rSCAN run on NaMgTlF4 (space group I4mm) finished: electron effective mass m* = 0.56 m₀
r²SCAN run on Ti2Ag2InGa (space group #187) finished: ΔEf = -0.1 eV atom⁻¹
DD-r²SCANH run on CuAu-type InGaP2, +1% uniaxial strain along [001] finished: calculated energy band gap = 1.8 eV; vs measured: unstrained InGaP2 (alloy, F-43m): band gap 1.9 eV (295 K)
PBEsol run on ZnSe (zinc monoselenide) finished: bulk modulus = 66 GPa; vs measured: bulk modulus 59 GPa (polycrystal, 298 K)